We ran optB88-vdW on InTe in No. 166 ((0001) biaxial strain, ε = -2.4%) and found that its theoretical lowest direct bandgap is 0.642 eV. Experimentally, unstrained InTe (tetragonal TlSe-type, I4/mcm) has a band gap of 0.4 eV (77 K, scanning tunnelling spectroscopy).
We ran HSE06 on ordered Mg0.5Hg0.5S in No. 166 and found that its theoretical lowest direct bandgap is 3.040 eV.